Task: estimate the PBE+D3(BJ) result for 1T-tin disulfide (under biaxial strain of +1.6% in the (0001) plane) (remark: doubtful).
Answer: direction-averaged optical dielectric constant 8.427 and zero-frequency electronic refractive index (directional average) 2.903
Experiment gives unstrained SnS2 (P-3m1) an electronic permittivity of 7.6 (in the basal plane) and a refractive index of 2.85 (at 589 nm, middle principal value).

Task: estimate the PBEsol result for rutile TiO2 in P42/mnm (+1% biaxial strain in the (001) plane).
Answer: direction-averaged optical dielectric constant 7.825, zero-frequency electronic refractive index (directional average) 2.797 and extraordinary minus ordinary refractive index 0.287
As measured, unstrained TiO2 (P42/mnm) has an electronic permittivity of 6.34 (average over crystal directions). As measured, unstrained TiO2 (rutile, P42/mnm) has a refractive index of 2.903 (at 589 nm, higher of two principal indices) and a size of the birefringence of 0.287 (visible).

Task: estimate the PBEsol result for calcium titanate in I4/mcm, No. 140 (keeping the SrTiO3 lattice).
Answer: direction-averaged optical dielectric constant 6.454, zero-frequency electronic refractive index (directional average) 2.540 and extraordinary minus ordinary refractive index 0.033
In the lab, unstrained CaTiO3 (perovskite, Pnma) shows an electronic permittivity of 6.3 and a size of the birefringence of 0.017 (at 589 nm). In the lab, unstrained CaTiO3 (perovskite, orthorhombic, Pnma) shows a refractive index of 2.38 (at 589 nm).

Q: What does PBE give for Li2PbTeO6 in R3 (remark: doubtful)?
A: The direction-averaged optical dielectric constant is 5.722 and the zero-frequency electronic refractive index (directional average) is 2.392.

Task: estimate the PBEsol result for CaMg2AsBi in P3m1 (remark: doubtful).
Answer: direction-averaged optical dielectric constant 12.02

Task: estimate the PBE result for ordered Sn0.75Si0.25O2 in Cmmm, No. 65 (remark: doubtful).
Answer: direction-averaged optical dielectric constant 4.519 and zero-frequency electronic refractive index (directional average) 2.126

Q: What does PBEsol give for K4Ag2AsBi in Amm2, No. 38 (under biaxial strain of -1.5% in the (001) plane) (remark: doubtful)?
A: The direction-averaged optical dielectric constant is 7.971 and the zero-frequency electronic refractive index (directional average) is 2.823.

Q: What does PBEsol give for wurtzite cadmium sulfide in P63mc, No. 186 (at 2 GPa) (remark: doubtful)?
A: The direction-averaged optical dielectric constant is 6.244 and the zero-frequency electronic refractive index (directional average) is 2.499.
As measured, CdS (P63mc) at ambient pressure has a refractive index of 2.32. As measured, CdS (wurtzite, P63mc) at ambient pressure has an electronic permittivity of 5.4.

Task: estimate the PBEsol result for aluminum nitride in F-43m, No. 216 (keeping the GaN lattice).
Answer: direction-averaged optical dielectric constant 4.789, zero-frequency electronic refractive index (directional average) 2.188 and extraordinary minus ordinary refractive index 0.000
Measurements on unstrained AlN (wurtzite, P63mc) find a refractive index of 2.1 (at 555 nm, 300 K). Measurements on unstrained AlN (zinc blende, F-43m) find an electronic permittivity of 4.2.

Q: What does PBE+D3(BJ) give for zinc telluride (under biaxial strain of +1% in the (001) plane) (remark: doubtful)?
A: The direction-averaged optical dielectric constant is 8.903.
Experiment gives unstrained ZnTe (cubic, F-43m) an electronic permittivity of 7.3 (300 K).

Q: What does PBEsol give for HfSiC2 in P3m1, No. 156 (remark: doubtful)?
A: The direction-averaged optical dielectric constant is 14.25 and the zero-frequency electronic refractive index (directional average) is 3.775.

Task: estimate the PBE result for rock-salt cesium chloride.
Answer: direction-averaged optical dielectric constant 2.367, zero-frequency electronic refractive index (directional average) 1.539 and extraordinary minus ordinary refractive index 0.000
Experiment gives it a refractive index of 1.534 (B1, at 589 nm, high-temperature form). Experiment gives CsCl (phase not stated) an electronic permittivity of 2.6 (square of refractive index, labelled sodium D line).

Q: What does PBE give for ordered AgCl0.5Br0.5 in R-3m, No. 166 (+3% (0001) biaxial strain, out-of-plane dimension fixed) (remark: doubtful)?
A: The direction-averaged optical dielectric constant is 5.258.

Q: What does PBEsol give for RbAlBr4 in P21/c?
A: The direction-averaged optical dielectric constant is 3.608 and the zero-frequency electronic refractive index (directional average) is 1.899.

Q: What does PBEsol give for cubic perovskite yttrium orthoaluminate?
A: The direction-averaged optical dielectric constant is 4.682.
As measured, YAlO3 (orthorhombic distorted perovskite (Pbnm), Pnma) has an electronic permittivity of 3.7 (single crystal, along c, 300 K, spectroscopic ellipsometry).

Q: What does PBE give for lanthanum yttrium oxide in P3m1, No. 156 (at 10 GPa)?
A: The direction-averaged optical dielectric constant is 4.739.